DFT results

- rhombohedral RuCoSi2Sb2 in #160, +0.5% biaxial strain in the (0001) plane: DFT (PBEsol) DOS within ~0.2 eV of EF 0.317 states/eV per atom, elastic strain energy 0.274 meV per atom, average in-plane normal stress (+ tensile, − compressive) 0.464 GPa
- monoclinic AuIn4 in #12, +2% biaxial strain in the (100) plane: MS2 DOS within ~0.2 eV of EF 0.410 states/eV per atom
- orthorhombic RuNiAg in #42: DFT (PBE) DOS within ~0.2 eV of EF 1.454 states/eV per atom, Fermi velocity averaged over the Fermi surface 2.605 10⁵ m/s, spin polarisation near the Fermi level -20.93 %, largest on-site spin moment 0.700 μ_B
- trigonal WHfSTe3 in #156, on the lattice of WMoSTe3: r2SCAN+rVV10 DOS within ~0.2 eV of EF 0.390 states/eV per atom
- trigonal MoCoNi in #156: DFT (PBEsol) DOS within ~0.2 eV of EF 1.123 states/eV per atom, Fermi velocity averaged over the Fermi surface 3.065 10⁵ m/s, largest on-site spin moment 0.893 μ_B, direction-averaged Drude plasma frequency 5.640 eV, ωp (basal plane) 6.455 eV, Drude plasma frequency for light polarized along c 3.477 eV
- L10 TiGa, +2.4% biaxial strain in the (001) plane: DFT (PBEsol) DOS within ~0.2 eV of EF 0.746 states/eV per atom, Fermi velocity averaged over the Fermi surface 4.073 10⁵ m/s, elastic strain energy 10.27 meV per atom, average in-plane normal stress (+ tensile, − compressive) 4.249 GPa
- cubic RuCu in #221: DFT (PBEsol) DOS within ~0.2 eV of EF 1.183 states/eV per atom, Fermi velocity averaged over the Fermi surface 3.936 10⁵ m/s, energy relative to the Cmmm phase 36.65 meV per atom
- WZrS3Se in P3m1, at 2 GPa: MS2 DOS within ~0.2 eV of EF 0.268 states/eV per atom
- InVP2Br2 in P-6m2, -1% biaxial strain in the (0001) plane: DFT (LDA) DOS within ~0.2 eV of EF 0.565 states/eV per atom, elastic strain energy 1.880 meV per atom, average in-plane normal stress (+ tensile, − compressive) -1.402 GPa
- Ni (nickel): DFT (PBEsol) DOS within ~0.2 eV of EF 1.643 states/eV per atom, Fermi velocity averaged over the Fermi surface 2.885 10⁵ m/s, spin polarisation near the Fermi level -79.76 %, VRH shear modulus G 107.5 GPa, aggregate Young's modulus Y (VRH) 278.4 GPa, c11 315.2 GPa; vs experimental value: shear modulus = 76 GPa (fcc), Young's modulus = 200 GPa (annealed), C11 = 247 GPa (fcc, 300 K)
- NaGaSSe, sheet, on the lattice of InGaSSe: r2SCAN+D4 DOS within ~0.2 eV of EF 1.425 states/eV per atom
- tetragonal IrCu2Al3 in #123: PW91 DOS within ~0.2 eV of EF 0.345 states/eV per atom
- Au3Mg in Pm-3m: revPBE DOS within ~0.2 eV of EF 0.315 states/eV per atom, Fermi velocity averaged over the Fermi surface 10.47 10⁵ m/s
- beta-manganese(IV) oxide, at 5 GPa: optB86b-vdW (remark: doubtful) DOS within ~0.2 eV of EF 0.175 states/eV per atom, spin polarisation near the Fermi level 46.96 %
- cubic Co3PbN in #221: DFT (PBEsol) DOS within ~0.2 eV of EF 0.956 states/eV per atom, spin polarisation near the Fermi level -22.78 %, VRH shear modulus G 72.18 GPa, aggregate Young's modulus Y (VRH) 189.9 GPa, c11 271.6 GPa, c12 122.0 GPa
- hexagonal ordered Cd0.5Hg0.5Te in #187, at 1 GPa: DFT (PBE) (remark: doubtful) DOS within ~0.2 eV of EF 0.257 states/eV per atom
- trigonal In4N3Sb in #156: LAK DOS within ~0.2 eV of EF 0.177 states/eV per atom
- BiRuO3 in R3c, -3.6% biaxial strain in the (0001) plane, other dimensions held: DFT (PBE) DOS within ~0.2 eV of EF 0.623 states/eV per atom, elastic strain energy 51.92 meV per atom, average in-plane normal stress (+ tensile, − compressive) -20.01 GPa
- C40 tantalum disilicide in #180: WC DOS within ~0.2 eV of EF 0.368 states/eV per atom, energy relative to the P6422 phase 0.00 meV per atom
- trigonal Pb3SiC2 in #156: r2SCAN+rVV10 DOS within ~0.2 eV of EF 0.259 states/eV per atom
- tetragonal Ca2TiVO6 in #123: DFT (r2SCAN) DOS within ~0.2 eV of EF 0.178 states/eV per atom, spin polarisation near the Fermi level 98.33 %, largest on-site spin moment 0.958 μ_B
- NaInZr2O6 in P4/mmm: DFT (PBEsol) (remark: doubtful) DOS within ~0.2 eV of EF 0.098 states/eV per atom
- monoclinic HfZrSe3Te3 in #6: vdW-DF-cx DOS within ~0.2 eV of EF 0.236 states/eV per atom
- orthorhombic ZrNb2TiSi4 in #25: DFT (PBEsol) (remark: doubtful: the k-mesh, or the interpolation on it, may be too coarse) DOS within ~0.2 eV of EF 0.486 states/eV per atom
- rhombohedral HfZr4CN4 in #166, +4.5% uniaxial strain along [0001], other dimensions held: DFT (LDA) DOS within ~0.2 eV of EF 0.297 states/eV per atom, elastic strain energy 31.68 meV per atom, longitudinal stress in uniaxial tension (+) or compression (−) 19.03 GPa
- tetragonal ordered Ta0.5Nb0.5Co3 in #123: DFT (PBEsol) DOS within ~0.2 eV of EF 0.985 states/eV per atom
- rhombohedral Hf4VC5 in #166: DFT (PBEsol) DOS within ~0.2 eV of EF 0.288 states/eV per atom
- Ni6InBi in Pmm2: DFT (PBEsol) (remark: doubtful) DOS within ~0.2 eV of EF 0.840 states/eV per atom
- tetragonal Nd2CuO4 (neodymium copper oxide) in #139: DFT (PBEsol) DOS within ~0.2 eV of EF 1.686 states/eV per atom, spin polarisation near the Fermi level 95.46 %, largest on-site spin moment 2.750 μ_B; vs experimental value: ordered moment = 1.3 μB (for Nd, roughly, at 0.4 K, by neutron scattering, on a single crystal)
- TaWMo in Fmm2, +3% biaxial strain in the (001) plane, other dimensions held: DFT (PBE) DOS within ~0.2 eV of EF 0.529 states/eV per atom, Fermi velocity averaged over the Fermi surface 6.763 10⁵ m/s, elastic strain energy 48.12 meV per atom, average in-plane normal stress (+ tensile, − compressive) 14.53 GPa
- rhombohedral In3Pb2Se2 in #166: PW91 DOS within ~0.2 eV of EF 0.584 states/eV per atom
- orthorhombic GeSi4C4Sn in #44, +2% biaxial strain in the (001) plane, other dimensions held: DFT (PBE) DOS within ~0.2 eV of EF 0.113 states/eV per atom, elastic strain energy 10.74 meV per atom, average in-plane normal stress (+ tensile, − compressive) 6.369 GPa